WN (space group I41md) | MACE-MPA-0 (machine-learned potential) | volume per atom: 10.1 Å³/atom [experiment: WN (P-6m2): volume 10.23 Å³/atom (diffraction)]
C40 TiSi2 (space group P6222) | PET-MAD-S 1.6 (machine-learned potential) | volume per atom: 13.9 Å³/atom [experiment: TiSi2 (Fddd): volume 14.14 Å³/atom (diffraction)]
Cd4ZnO5 (space group R3m) | MACE-MPA-0 (machine-learned potential) | volume per atom: 16.1 Å³/atom
Ru2IrCo2 (space group Cm) | DFT-PBEsol | volume per atom: 12.4 Å³/atom
NaHfZr2O6 (space group Cm) | SevenNet-0 (machine-learned potential) | volume per atom: 13.3 Å³/atom
Ga3Al2P3Sb2 (space group Cm) | DFT-PBEsol | volume per atom: 23.5 Å³/atom
lutetium fluoride (LuF3) (space group Pm-3m) | rSCAN | volume per atom: 19.5 Å³/atom
PdCo2Ge2 (space group P4/mbm) | DFT (r2SCAN) | volume per atom: 12.7 Å³/atom
Cs4CrS4 (space group I-42m) | PET-OMat-S (machine-learned potential) | volume per atom: 38.3 Å³/atom
La2YGa6 (space group R-3m) | DFT-PBEsol | volume per atom: 22.1 Å³/atom
AgIn8 (space group I4/mmm) | SevenNet-0 (machine-learned potential) | volume per atom: 26.3 Å³/atom
YCo4Sn6 (space group I-42m) | DFT-PBEsol | volume per atom: 18.4 Å³/atom
Sr4Si3GeF4 (space group Pm) | DFT (r2SCAN) | volume per atom: 20.3 Å³/atom
BeCdSe2 (space group Pmc21) | r²SCAN+D3(BJ)-ATM | volume per atom: 22.1 Å³/atom
Sn3AsTe2 (space group I4/mmm) | DFT-PBEsol | volume per atom: 28.3 Å³/atom
Hg8Zn4Se6Te3S3 (space group Cm) | DFT (r2SCAN) | volume per atom: 27.6 Å³/atom
YMn6Ge6 (space group P6/mmm) | DFT-PBEsol | volume per atom: 13.9 Å³/atom
MoW5Fe2S8 (space group P1) | DFT-PBEsol | volume per atom: 16.1 Å³/atom
tetragonal barium peroxide (space group I4/mmm) | DFT (r2SCAN) | volume per atom: 16.6 Å³/atom [experiment: volume 16.33 Å³/atom (diffraction)]
Cu4Al4Te3SeS4 (space group P1) | DFT-PBEsol | volume per atom: 21.5 Å³/atom
In4AlAs2Sb3 (space group Imm2) | PET-MAD-S 1.6 (machine-learned potential) | volume per atom: 31.0 Å³/atom
Sc3Mn2IrSn3 (space group Amm2) | PET-OMat-S (machine-learned potential) | volume per atom: 20.0 Å³/atom
CsRbAg6Te4 (space group C2/m) | MACE-MPA-0 (machine-learned potential) | volume per atom: 39.3 Å³/atom
BaIrP (space group Cmce) | DFT (r2SCAN) | volume per atom: 24.8 Å³/atom